Simulation summary

Calculations on 4H-SiC (P6_3mc) ((0001)-plane biaxial strain: +1.5%) with non-SCC DFTB (tight binding) yield a strain energy of 7.221 meV per atom and a direction-averaged in-plane stress σ_ip (positive for tension) of 6.841 GPa.

Calculations on BaNbPt4 (F-43m) with PET-OMat-S (machine-learned potential) (remark: without LO-TO splitting) yield a highest-frequency Γ mode without LO–TO splitting of 202 1/cm.

With r²SCAN+rVV10, we obtain for YbGePI (R3m) an electron effective mass of 0.45 m₀.

With DFT (PBE), we obtain for Hf3Zr3N4O6 (Cm) (+0.75% [001]/[100] shear strain) an electron effective mass of 1.05 m₀.

With DFT (r2SCAN), we obtain for Cr2OSe (P-4m2) (remark: not the ground state) a magnetic moment of 1.48 μ_B/atom.

With DFT (r2SCAN), we obtain for Hf2VN3 (Immm) (spin-restricted) a calculated bandgap energy of 0.00 eV.

With WC, we obtain for LuAlP2 (P3m1) a volume of 24.4 Å³ per atom.

Calculations on TiZr2TaSi4 (Pmm2) with PET-OMat-S (machine-learned potential) yield a volume of 16.7 Å³ per atom.

Calculations on SnSi7 (Pm) (on the lattice of GeSi7) with hybrid DFT (HSE06) yield a calculated smallest direct gap of 0.458 eV.

Calculations on LaSi2 (P4_132) with DFT (r2SCAN) yield a crystal density of 4.861 g/cm3, a mean nearest-neighbour (NN) spacing of 2.639 Å, a lattice constant a of 6.436 Å and a mean La-site bond distance (CN = 8) of 3.233 Å. In the lab, LaSi2 (tetragonal, ThSi2 type, I41/amd) shows a density of 5 g/cm³.

Calculations on Co3Cu (P4/mmm) with EAM (force field) yield a Hill shear modulus of 61.18 GPa, an E_VRH of 162.6 GPa, a second-order elastic constant C11 of 270.2 GPa, a second-order elastic constant C12 of 70.72 GPa, a second-order elastic constant C13 of 136.4 GPa and a second-order elastic constant C33 of 198.2 GPa.

With Stillinger-Weber (force field), we obtain for ordered CdSe0.25Te0.75 (Pmm2) an energy relative to the Cm phase of -3.54 meV per atom.

Calculations on Hf3CoPd2Ge3 (Amm2) (+0.75% shear strain between [010] and [100]) with DFT (r2SCAN) yield a calculated bandgap energy of 0.00 eV.

Calculations on stishovite (SiO2) (P4_2/mnm) with RPBE+D3 yield a volume of 8.1 Å³ per atom. Experiment gives it a volume of 7.75 Å³/atom (diffraction).

With DFT (r2SCAN), we obtain for CuCdGaO3 (P3m1) (P = 12 GPa) (remark: doubtful: the average over energy may be far from the value at the Fermi level itself, and can even change the other way) a density of states within about 0.2 eV of the Fermi energy of 0.657 states/eV per atom.

With PET-OMAD-S (machine-learned potential), we obtain for P2TeO8 (Pnnm) ((001)-plane biaxial strain: +4.5%) a volume of 13.8 Å³ per atom.

With DFT (LDA), we obtain for NaTiSSe (Pmm2) a density of states within about 0.2 eV of the Fermi energy of 0.811 states/eV per atom, a spin polarization around the Fermi energy of 46.23 % and a largest atomic spin magnetic moment of 0.630 Bohr magnetons.

With PET-OMat-S (machine-learned potential), we obtain for InSn (P6_3/mmc) (remark: doubtful: it relaxed to a cell whose proportions differ from the given one's by over 8%) a Hill shear modulus of 12.97 GPa, an E_VRH of 35.16 GPa, a second-order elastic constant C11 of 48.64 GPa, a second-order elastic constant C12 of 29.94 GPa, a second-order elastic constant C13 of 36.36 GPa and a second-order elastic constant C33 of 74.80 GPa.

With MACE-MPA-0 (machine-learned potential), we obtain for a free-standing 2D crystal of Hf2SSe2Te (-1.6% equibiaxial in-plane strain) a strain energy of 4.512 meV per atom and a mean in-plane 2D stress (positive = tensile) of -1.112 N/m.

Calculations on Pb2LaVO6 (Pmm2) with DFT (PBE) yield a formation energy of -2.02 eV per atom.

Calculations on InHF2 (P4/mmm) ((001)-plane biaxial strain: +3%) with PET-OMAD-S (machine-learned potential) yield a strain energy of 21.11 meV per atom and a direction-averaged in-plane stress σ_ip (positive for tension) of 6.377 GPa.

Calculations on H2CdTiO4 (Pm) with MACE-MPA-0 (machine-learned potential) yield a Hill shear modulus of 48.05 GPa and an E_VRH of 123.1 GPa.

With DFT (PBE), we obtain for CaTi4O8 (R-3m) a magnetic moment of 0.08 μ_B/atom.

Calculations on La2RuVO6 (P4/mmm) (P = 7.5 GPa) with DFT (r2SCAN) (remark: doubtful) yield a density of states within about 0.2 eV of the Fermi energy of 0.371 states/eV per atom, a spin polarization around the Fermi energy of 90.09 % and a largest atomic spin magnetic moment of 1.470 Bohr magnetons.